{"compound": "rhombohedral Ni3S2", "method": "r²SCAN", "cell volume per atom [Å³ per atom]": 13.1, "measured": "volume 13.60 Å³/atom (diffraction)"}